Calculated properties

compound  symmetry  case  experiment  functional  remark  result
AgPdBa2C  P4/mmm, #123  -  -  DFT-LDA  -  density of states within about 0.2 eV of the Fermi level 0.518 states/eV per atom
ScCsTe2  P6_3/mmc, #194  -  -  GGA-PBEsol  doubtful  mean electronic relative permittivity 8.537; long-wavelength refractive index (mean over directions) 2.922
m-lanthanum niobate  -  (001)-plane biaxial strain: +1.2%  LaNbO4 (monoclinic fergusonite, C2/c): a = 5.558, b = 11.529, c = 5.201 Å (300 K, I2/a setting, powder XRD, on the paper's own axes); unstrained LaNbO4 (monoclinic, C2/c): density = 5.906 g/cm³ (powder, X-ray density, XRD unit cell)  r²SCAN  -  lattice constant a 7.498 Å; lattice constant b 11.71 Å; lattice constant c 5.301 Å; density 5.779 g/cm³; mean distance to the nearest neighbour 1.971 Å; shortest distance from Nb to its first shell of neighbours 1.855 Å
Mo7Ta  P4/mmm, #123  -  -  rMGGAC  -  density of states within about 0.2 eV of the Fermi level 0.486 states/eV per atom
AgCaP  P6_3/mmc, #194  -  -  PET-OMAD-S (machine-learned potential)  -  bulk modulus 66 GPa
CdAg2SiS4  I-42m, #121  -  -  r²SCAN  -  lowest optical phonon at the zone centre (negative if imaginary) 35.90 cm⁻¹; mean lattice thermal conductivity at 300 K 0.650 W/(m K); mean lattice thermal conductivity at 300 K with a single isotope of each element 0.651 W/(m K)
BiAuOTe  Cmme, #67  -  -  HSE  -  lowest optical phonon at the zone centre (negative if imaginary) -29.83 cm⁻¹
15R-ZnS  R3m  +1.2% uniaxial strain along [11-20]  unstrained ZnS (zincblende, F-43m): band gap = 3.66 eV (300 K, direct)  vdW-DF3-opt1  -  calculated smallest direct gap 1.949 eV
calcium zirconate (CaZrO3)  R-3, #148  -  CaZrO3 (Pm-3m): volume = 12.99 Å³/atom (diffraction)  r²SCAN  -  volume 13.7 Å³ per atom
ordered AlAs0.8Sb0.2  I-4m2, #119  [001] axis strained uniaxially by +0.5%  -  MS1  -  calculated band gap 1.57 eV
MgZn3S3Se  P3m1  -  -  r²SCAN  without LO-TO splitting  highest zone-center phonon frequency 382 cm⁻¹
GaIn2As2Sb  P3m1, #156  [0001] axis strained uniaxially by +0.8%  -  GGA-PBEsol  -  volume 28.5 Å³ per atom
LiCo2GaS4  I-42m  -  -  PBEsol+DMFT  -  calculated band gap 2.93 eV
Sc3GeSe2  Immm, #71  [100] axis strained uniaxially by -1.5%  -  HSE  -  calculated band gap 0.00 eV
AgSnGe  F-43m, #216  constrained to the SnPtGe lattice  -  r²SCAN  -  lowest optical phonon at the zone centre (negative if imaginary) 121.9 cm⁻¹
La6Te4SO  C2/m, #12  -  -  r2SCAN+D4  -  density of states within about 0.4 eV of the Fermi level 0.566 states/eV per atom
Ti7Ge  Pm-3, #200  -  -  OFR2  -  formation energy -0.15 eV per atom
AlNb4SiC2  P-6m2, #187  -  -  rSCAN  -  volume 14.2 Å³ per atom
Ag2CaGeSi  I4mm, #107  -  -  GGA-PBEsol  -  lowest optical phonon at the zone centre (negative if imaginary) 85.61 cm⁻¹; resistivity from phonons at 300 K (in the basal plane) 11.48 μΩ cm; resistivity from phonons at 300 K (along c) 7.030 μΩ cm; electron-phonon coupling constant λ 0.251; electrons' mean free path at 300 K 16.14 nm
Cu4AgTi  F-43m, #216  -  -  PET-MAD-S 1.6 (machine-learned potential)  -  volume 13.1 Å³ per atom
TlRbSe  R3m, #160  -  -  r²SCAN  without LO-TO splitting  highest zone-center phonon frequency 130 cm⁻¹
ZrNbAl6  C2/m  -  -  r²SCAN  -  resistivity at 300 K 18.2 μΩ cm
InAuTe2  I-42d, #122  -  -  GGA-PBEsol  -  formation energy -0.17 eV per atom
ordered BeSn0.5Si0.5As2  I-4, #82  (110)-plane biaxial strain: -0.8%  -  GGA-PBEsol  without LO-TO splitting  highest zone-center phonon frequency 574 cm⁻¹
Mg4GeSe5  I4/m, #87  (001)-plane biaxial strain: +0.5%  -  r²SCAN  doubtful: the k-points may have missed a band edge, or a crossing of bands  calculated band gap 1.37 eV
ordered Zr0.5Ti0.5Te2  P2/m, #10  (100)-plane biaxial strain: +1.2%  -  HSE06+D3(BJ)  -  calculated band gap 0.00 eV
Ga3GdO6  R3, #146  -  -  PET-OMat-S (machine-learned potential)  -  volume 11.2 Å³ per atom
Pt4VMnNb2  Cmmm, #65  -  -  r²SCAN  -  density 14.55 g/cm³; mean distance to the nearest neighbour 2.757 Å; lattice constant a 5.536 Å; lattice constant b 7.994 Å; lattice constant c 5.528 Å; mean distance from the Nb site to its 12 nearest neighbours 2.786 Å
Pb3W4La2SiC2  I4mm, #107  -  -  DFT-LDA  -  density of states within about 0.4 eV of the Fermi level 0.603 states/eV per atom
CsNa2P  R-3m  -  -  r²SCAN  -  hole mass (harmonic mean over directions) 0.454 m_e
MgBaPH  P6_3mc, #186  -  -  DFT-LDA  -  calculated smallest direct gap 1.502 eV
AlWNb6  Pm-3, #200  -  -  PET-MAD-S 1.6 (machine-learned potential)  -  volume 17.7 Å³ per atom